| compound | space group | system | theory | remark | result | observed |
|---|---|---|---|---|---|---|
| CeMoO4Cl | Pc | - | HSE06+D3 | D3 may have made this false | average volume per atom 15.3 Å^3/atom | volume 15.71 Å³/atom (297 K, diffraction) |
| NbSbO4 | Pna21 | - | r2SCAN0 | - | static εr 57.4 | - |
| Cr2(SO4)3 | R-3, No. 148 | - | DFT-LDA | - | calculated Eg 1.72 eV | - |
| RuGa2 | Fddd, No. 70 | - | PBE0 | - | calculated Eg 1.21 eV | optical gap 0.85 eV (298 K) |
| CsYHgSe3 | Cmcm, No. 63 | - | rev-vdW-DF2 | - | average volume per atom 30.9 Å^3/atom | volume 30.65 Å³/atom (153 K, diffraction) |
| TmPO4 | I41/amd, No. 141 | - | optB86b-vdW | - | heat of formation -3.21 eV per atom | formation enthalpy -3.394 eV/atom (powder, 298.15 K, oxide-melt solution calorimetry) |
| Co4Nb2O9 | P-3c1 | - | r2SCAN0 | - | calculated min. direct gap 4.68 eV | - |
| CdSb | Pbca | - | B3LYP | - | calculated Eg 0.73 eV | band gap 0.5 eV |
| PdCrO2 | R-3m, No. 166 | - | r2SCAN0 | - | average volume per atom 11.1 Å^3/atom | - |
| NaCrSi2O6 | C2/c, No. 15 | - | r2SCAN meta-GGA | - | atomization energy per atom 5.87 eV per atom | - |
| Mg3Al2Si3O12 garnet | - | - | r2SCAN0 | - | calculated Eg 8.54 eV | band gap 8.7 eV (pyrope, 300 K, normal-incidence specular reflectance) |
| Y5Pb3 | P63/mcm, No. 193 | - | r2SCAN meta-GGA | - | atomization energy per atom 4.38 eV per atom | - |
| CeRhAs | Pnma, No. 62 | - | optB86b-vdW | - | B0 106 GPa | bulk modulus 70 GPa (250 K, synchrotron powder XRD in a diamond anvil cell to 2.5 GPa) |
| c-In2O3 | - | - | PBE+D3 | - | c33 228 GPa; c44 57.7 GPa; c66 57.7 GPa | - |
| cubic perovskite KMnF3 | - | - | revTPSS | - | spin magnetic moment μS on the manganese atom 4.14 μ_B | ordered moment 5 μB (perovskite, for Mn) |
| corundum-type Ti2O3 | - | - | DFT (PBEsol) | - | B0 232 GPa | bulk modulus 207.29 GPa (α-Al2O3 type, 300 K, adiabatic, Hill average of single-crystal constants, ultrasonic pulse) |
| cubic Laves phase YbAl2 | - | - | HSE06, corrected for spin-orbit coupling | - | heat of formation -0.38 eV per atom | - |
| VOCl | Pmmn | - | rVV10 | - | average volume per atom 16.4 Å^3/atom | volume 16.44 Å³/atom (diffraction) |
| Pb3Bi(PO4)3 | Cc, No. 9 | - | DFT (PBEsol) | - | average volume per atom 14.8 Å^3/atom | - |
| NaInSe2 | R-3m, No. 166 | - | DFT-LDA | - | average volume per atom 22.8 Å^3/atom | volume 23.79 Å³/atom (diffraction) |
| orthorhombic Ta3N5 | - | - | r2SCAN meta-GGA | - | heat of formation -1.26 eV per atom | formation enthalpy -849.8 kJ/mol (powder, high-temperature oxide melt drop solution calorimetry) |
| half-Heusler TiCoSn | - | - | vdW-DF-cx | - | heat of formation -0.34 eV per atom | - |
| wolframite-type MgMoO4 | - | - | PBE+U | of the electrons alone, at long wavelengths | refractive index (RI) 2.17; double refraction 0.278 | MgMoO4 (C2/m): refractive index 1.84 (powder, at 589 nm, greatest principal value, grain immersion in white light) |
| B3 BeTe | - | based on the r2SCAN crystal structure | r2SCAN with independent particles and G0W0's gap, where absorption reaches 1 per μm | by direct transitions alone, 1.82 eV above the indirect gap | calculated optical energy gap 5.07 eV | band gap 2.8 eV (zinc blende, 300 K, indirect, optical reflection) |